{"compound": "trigonal CaZrSeO₆", "space_group": "P312", "system": "under biaxial strain of +1.6% in the (11-20) plane", "method": "HSE06", "cell volume per atom [Å³/atom]": 13}
{"compound": "monoclinic ordered Cs₀.₅K₀.₅TiO₆I", "space_group": "C2", "system": "under biaxial strain of +1.6% in the (001) plane", "method": "PET-MAD-S 1.6+D3(BJ) (machine-learned potential)", "cell volume per atom [Å³/atom]": 17}
{"compound": "wolframite-type scandium orthotantalate", "method": "HSE06", "cell volume per atom [Å³/atom]": 12}
{"compound": "Al8N2P4SbAs", "space_group": "Fmm2", "system": "+3% uniaxial strain along [001]", "method": "PET-OMat-S (machine-learned potential)", "cell volume per atom [Å³/atom]": 19}
{"compound": "tetragonal TaPt₆Sn", "space_group": "P4/mmm", "method": "r²SCAN", "cell volume per atom [Å³/atom]": 16}
{"compound": "EuAgTeF", "space_group": "P4/nmm", "method": "PBEsol", "cell volume per atom [Å³/atom]": 21}
{"compound": "hexagonal MnNi₆Cd", "space_group": "P-6m2", "method": "PBEsol", "cell volume per atom [Å³/atom]": 12}
{"compound": "tetragonal Pt₃Ni₄Cu", "space_group": "I4/mmm", "system": "under 15 GPa pressure", "method": "PBEsol", "cell volume per atom [Å³/atom]": 12}
{"compound": "rhombohedral Cu₃AuS₂", "space_group": "R32", "system": "+3% strain applied along the [0001] axis", "method": "SevenNet-l3i5 (machine-learned potential)", "cell volume per atom [Å³/atom]": 20}
{"compound": "hexagonal CuNiSn", "space_group": "P-62m", "method": "r2SCAN+rVV10", "cell volume per atom [Å³/atom]": 15}
{"compound": "rhombohedral Sb₄Te₃", "space_group": "R-3m", "system": "under biaxial strain of -1.5% in the (0001) plane", "method": "rev-vdW-DF2", "cell volume per atom [Å³/atom]": 32, "lab value": "unstrained Sb4Te3 (R-3m): volume = 31.50 Å³/atom (293 K, diffraction)"}
{"compound": "CuGeF6", "space_group": "R-3", "method": "r²SCAN", "cell volume per atom [Å³/atom]": 12}